{"compound": "Y2Ge2S5", "system": "sheet", "method": "vdW-DF", "theoretical band gap [eV]": 1.21}
{"compound": "Au3CuSn4", "space_group": "P2/m, #10", "system": "-2.4% biaxial strain in the (010) plane", "method": "LAK", "theoretical band gap [eV]": 0.00}
{"compound": "ordered Sc0.5Al0.5N", "space_group": "P3m1, #156", "method": "GW (G0W0@LDA)", "theoretical band gap [eV]": 4.24}
{"compound": "MoTiSe3Te", "system": "free-standing 2D crystal", "method": "DFT-PBEsol", "theoretical band gap [eV]": 0.00}
{"compound": "Cu3NiSb3As5", "space_group": "Pm", "method": "DFT-PBE", "theoretical band gap [eV]": 0.00}
{"compound": "In6TeSSe4", "system": "free-standing 2D crystal, +3.2% uniaxial strain in its plane, at right angles to a shortest lattice vector", "method": "HSE06@PBE", "theoretical band gap [eV]": 1.92}
{"compound": "ordered ZnS0.5Se0.5", "space_group": "P3m1, #156", "system": "at 2 GPa", "method": "hybrid DFT (HSE06)", "theoretical band gap [eV]": 2.58}
{"compound": "Cu2GaScO4", "space_group": "P-3m1, #164", "method": "AM05", "theoretical band gap [eV]": 1.02}
{"compound": "Ca2H2ClBr", "space_group": "P4mm", "system": "-3% biaxial strain in the (001) plane", "method": "hybrid DFT (HSE06)", "theoretical band gap [eV]": 5.09}
{"compound": "defect chalcopyrite CdAl2Te4", "space_group": "I-4", "system": "+1.5% biaxial strain in the (001) plane", "method": "RPBE+D3", "theoretical band gap [eV]": 1.91}
{"compound": "ordered Ge0.25Sn0.75O", "space_group": "P4mm, #99", "method": "rVV10", "theoretical band gap [eV]": 0.71}
{"compound": "germanium(II) telluride", "system": "free-standing 2D crystal, +1% biaxial strain in its plane", "method": "PBE+SOC", "theoretical band gap [eV]": 0.71}
{"compound": "Co2Ni3Si10", "space_group": "C2/m, #12", "system": "+2% biaxial strain in the (001) plane, other dimensions held", "method": "DFT-PBE", "theoretical band gap [eV]": 0.00}
{"compound": "InAl2P3", "space_group": "P3m1", "system": "-1% uniaxial strain along [1-100]", "method": "HSE06@PBE", "theoretical band gap [eV]": 1.89}
{"compound": "MnS", "space_group": "P63/mmc", "method": "DFT (LDA)", "theoretical band gap [eV]": 0.00}
{"compound": "ordered Ge0.25Si0.75O2", "space_group": "C2, #5", "system": "+1% biaxial strain in the (001) plane", "method": "DFT-PBEsol", "theoretical band gap [eV]": 4.62}
{"compound": "beta-Ti3Au", "space_group": "Pm-3n", "system": "+1.6% biaxial strain in the (001) plane", "method": "DFT (LDA)", "theoretical band gap [eV]": 0.00, "experiment": "unstrained Ti3Au (A15, Pm-3n): band gap 0 eV (a metal, no gap)"}
{"compound": "tantalum monophosphide", "space_group": "I41md, #109", "system": "+2.25% shear strain between [100] and [001]", "method": "DFT-PBEsol", "theoretical band gap [eV]": 0.00, "experiment": "unstrained TaP (I41md): band gap 0 eV (metallic, no gap)"}
{"compound": "ZrNbCN", "space_group": "P4/mmm, #123", "method": "hybrid DFT (HSE06)", "theoretical band gap [eV]": 0.00}
{"compound": "ordered Sn0.25Ge0.75", "space_group": "P-6m2, #187", "system": "+2% biaxial strain in the (0001) plane", "method": "B3PW91", "remark": "doubtful", "theoretical band gap [eV]": 0.27}
{"compound": "AgCaLaTeO6", "space_group": "F-43m, #216", "method": "DFT-PBEsol", "theoretical band gap [eV]": 0.00}
{"compound": "willemite-II trisilicon tetranitride", "method": "PBE0@PBE", "theoretical band gap [eV]": 6.24, "experiment": "Si3N4 (amorphous): band gap 5.0 eV (stoichiometric)"}
{"compound": "niobium tetratelluride", "space_group": "P4/mcc, #124", "method": "HSEsol", "theoretical band gap [eV]": 0.00, "experiment": "band gap 0 eV (metallic, no gap)"}
{"compound": "TaWCo6", "space_group": "P-6m2, #187", "system": "-2.4% biaxial strain in the (11-20) plane", "method": "DFT-PBEsol", "theoretical band gap [eV]": 0.00}